DFT results

Calculations on the point defect Mo_Pb in rock-salt lead monoselenide (sublattice concentration 1/16) with HSE06 (remark: doubtful: the moment doesn't fit the electron count, so bands are partly filled on this k-mesh) yield a calculated largest gap near E_F of 0.526 eV, a calculated E_LUMO − E_HOMO of 0.000 eV, a net μ_spin per cell of 3 Bohr magnetons and a largest single-site spin moment (m_max) of 2.427 Bohr magnetons. When undoped PbSe (rocksalt, Fm-3m) is measured, the band gap is 0.18 eV (82 K, optical absorption).

Calculations on Ga4ZnLiCo6 (space group I4/mmm) with PBEsol yield a speed of sound (longitudinal, polycrystalline) of 5.872 km/s, a v_t (polycrystal) of 3.271 km/s and a Debye temperature derived from elastic moduli of 484.1 K.